DFT results

A 2D sheet of stannous selenide (P2<sub>1</sub>/m) (2-layer-thick film) was studied in r2SCAN (remark: doubtful: the cells may differ in a second way, such as a distortion that only some of them made, so their differences needn't come from the stated change), where its electron affinity equals 3.44 eV. When SnSe (orthorhombic (GeS-type, Pnma)) is measured, the electron affinity is 4.03 eV ((100) face, photoemission plus optical absorption).
Within optB88-vdW, Hf<sub>Ti</sub> (site 1 of 2) in Ag<sub>3</sub>Ti<sub>4</sub> (I4/mmm) (1/20 substitution) (remark: doubtful: it includes the strain energy of another functional's geometry) is found to have a substitution energy of 0.04 eV.